First-principles data

In experiments on AgInTe2 (I-42d), the formation enthalpy is -115.1 kJ/mol (powder, 298 K, solid-state EMF at 420-489 K).
Task: estimate the DFT-r2SCAN result for silver indium telluride (P-4m2, No. 115).
Answer: formation energy -0.36 eV per atom

Q: What does BLYP give for YLuV2Se8 (I-4) (+0.75% biaxial strain in the (001) plane)?
A: The energy relative to the unstrained cell is 0.657 meV/atom and the mean in-plane stress, positive in tension is 0.519 GPa.

Task: estimate the DFT-r2SCAN result for Ca2Sn3Al (P1).
Answer: density of states within about 0.4 eV of the Fermi level 0.438 states/eV per atom

Q: What does PET-MAD-S 1.6+D3(BJ) (machine-learned potential) give for AlBN2 (Pmn2_1, No. 31)?
A: The volume is 7.9 Å³ per atom.

Q: What does DFT-PBEsol give for HfTaNbC2 (Imm2, No. 44) (biaxially strained by -2% in the (001) plane)?
A: The calculated band gap is 0.00 eV.

Q: What does PET-MAD-S 1.6 (machine-learned potential) give for In3GaSb2As2 (P3m1)?
A: The lowest optical phonon at the zone centre (negative if imaginary) is 31.02 cm⁻¹, the mean lattice thermal conductivity at 300 K is 7.390 W/(m K), the lattice thermal conductivity across the c axis at 300 K is 7.937 W/(m K), the lattice thermal conductivity along the c axis at 300 K is 6.295 W/(m K) and the mean lattice thermal conductivity at 300 K with a single isotope of each element is 7.415 W/(m K).

Task: estimate the DFT-r2SCAN result for ordered SrCaCdAsSb0.5P0.5 (Cm, No. 8).
Answer: volume 27.7 Å³ per atom

Task: estimate the GFN1-xTB (tight binding) result for Al8NP7 (P-4m2, No. 115) (P = 1.5 GPa).
Answer: volume 19.9 Å³ per atom

Q: What does DFT-PBEsol give for ordered BaS0.5Se0.5 (P4/mmm, No. 123) (remark: without LO-TO splitting)?
A: The highest zone-center phonon is 144 cm⁻¹.

Task: estimate the vdW-DF3-opt1 result for Mg2ScCu (F-43m, No. 216).
Answer: density of states within about 0.2 eV of the Fermi level 0.609 states/eV per atom and mean Fermi velocity 3.805 10⁵ m/s

Q: What does DFT-r2SCAN give for Rh2CdSn3 (Fmmm, No. 69)?
A: The lowest optical phonon at the zone centre (negative if imaginary) is -76.56 cm⁻¹.

Task: estimate the DFT-r2SCAN result for Cs2Y2CaMgSe6 (Amm2, No. 38) (remark: without LO-TO splitting).
Answer: highest zone-center phonon 335 cm⁻¹